Simulation summary

Cu2ZnGeSe4 [I-4], -2% uniaxial strain along [110] by GGA-PBEsol => calculated bandgap 0.00 eV [expt.: unstrained Cu2ZnGeSe4 (I-4): band gap = 1.38 eV (powder, diffuse reflectance)]
ZrHfGe2O8 [Pmmm, #47] by GGA-PBE => average volume per atom 11.5 Å3/atom
FeCoO2 [P3m1], +1.5% uniaxial strain along [0001] by GGA-PBEsol => DOS within ~0.4 eV of EF 0.992 states/eV per atom, DOS spin polarization near EF -80.87 %, maximum spin magnetic moment on a single atom 3.494 Bohr magnetons, strain energy 0.485 meV per atom
α-scandium by r²SCAN (remark: without LO-TO splitting) => highest-frequency Γ mode without LO–TO splitting 236 cm-1 [expt.: highest zone-centre phonon = 230.5 cm⁻¹ (inelastic neutron scattering)]
Au2PdPt [P2/m, #10] by LDA (remark: doubtful: the average over energy may be far from the value at the Fermi level itself, and can even change the other way) => DOS within ~0.4 eV of EF 0.626 states/eV per atom
GaCu [Pm-3m, #221] by GGA-PBEsol => DOS within ~0.2 eV of EF 0.354 states/eV per atom, Fermi velocity averaged over the Fermi surface 10.51 10⁵ m/s
Al2PAs [R3m, #160] by GGA-PBE (remark: without LO-TO splitting) => highest-frequency Γ mode without LO–TO splitting 432 cm-1
Sb2SSeTe, freestanding sheet by GGA-PBE => calculated bandgap 0.88 eV
Zr2Hf2C3N [R3m, #160] by PET-MAD-S 1.6 (machine-learned potential) => bulk modulus 219 GPa
wurtzite AlAs [P63mc], -3% biaxial strain in the (0001) plane by LDA => lowest q = 0 optical phonon frequency ν_opt (minus sign if imaginary) 64.20 cm-1, mean high-frequency relative permittivity 9.400 [expt.: unstrained AlAs (F-43m): electronic permittivity = 8.16 (300 K)]
Al2Ga4PAs5 [Cm, #8], +3% biaxial strain in the (100) plane, other dimensions held by r²SCAN => orientationally averaged effective hole mass (harmonic average) 0.166 m_0
H4ScNF4 [I4/mcm, #140], at 4 GPa by PBE+D3(BJ) (remark: doubtful) => orientationally averaged effective hole mass (harmonic average) 1.490 m_0
GeSiP2 [Cm, #8], +4.5% biaxial strain in the (010) plane by PET-OMat-S (machine-learned potential) => strain energy 34.92 meV per atom, average in-plane normal stress (+ tensile, − compressive) 6.609 GPa
SnCd2GeO6 [R3, #146], at 4 GPa by GGA-PBEsol => average volume per atom 11.8 Å3/atom
fcc iridium [Fm-3m, #225] by r²SCAN => DOS within ~0.2 eV of EF 0.903 states/eV per atom, Fermi velocity averaged over the Fermi surface 7.982 10⁵ m/s, polycrystalline shear modulus in the Voigt-Reuss-Hill approximation 239.3 GPa, Hill-averaged Young's modulus 593.0 GPa, stiffness matrix element C11 635.5 GPa, stiffness matrix element C12 249.7 GPa [expt.: shear modulus = 208.88 GPa (A1 (fcc)), Young's modulus = 528 GPa (fcc, 293 K), C11 = 580 GPa (fcc, 298 K), C12 = 249 GPa (fcc)]
CuSr2O2I2 [I4/mmm, #139], -2.4% uniaxial strain along [110], other dimensions held by LDA => calculated bandgap 0.00 eV
hexagonal rhenium diboride, at 3 GPa by r²SCAN => lattice parameter a 2.898 Å, unit cell dimension c 7.457 Å, mass density 12.73 g/cm3, nearest-neighbor distance averaged over all atoms 1.953 Å, d_min(B–first shell) 1.819 Å, first-shell B bond distance (max.) 1.819 Å [expt.: ReB2 (hexagonal, P63/mmc) at ambient pressure: a = 2.9, c = 7.478 Å (powder), density = 12.68 g/cm³ (theoretical density)]
Cu3AgPt2 [Pm, #6] by GGA-PBE => DOS within ~0.2 eV of EF 0.360 states/eV per atom
Ti2AgScO6 [I-42m, #121] by r²SCAN => formation energy per atom -2.87 eV atom⁻¹
AlScN2 [P3m1, #156] by GGA-PBE (remark: doubtful) => orientationally averaged effective hole mass (harmonic average) 6.957 m_0
Al3Y2BN6 [P3m1, #156] by MACE-MPA-0 (machine-learned potential) => average volume per atom 12.4 Å3/atom
tetragonal PTO, +3% uniaxial strain along [100] by PET-OMAD-S (machine-learned potential) (remark: doubtful: the cells may differ in a second way, such as a distortion that only some of them made, so their differences needn't come from the stated change) => strain energy 3.456 meV per atom, uniaxial normal stress (compression negative) 0.666 GPa
GaAgCs2F6 [Fm-3m, #225] by GGA-PBEsol (remark: without LO-TO splitting) => highest-frequency Γ mode without LO–TO splitting 494 cm-1
In4Te2SeS [I-4m2, #119], +4.5% biaxial strain in the (001) plane by PET-MAD-S 1.6 (machine-learned potential) => strain energy 23.17 meV per atom, average in-plane normal stress (+ tensile, − compressive) 2.648 GPa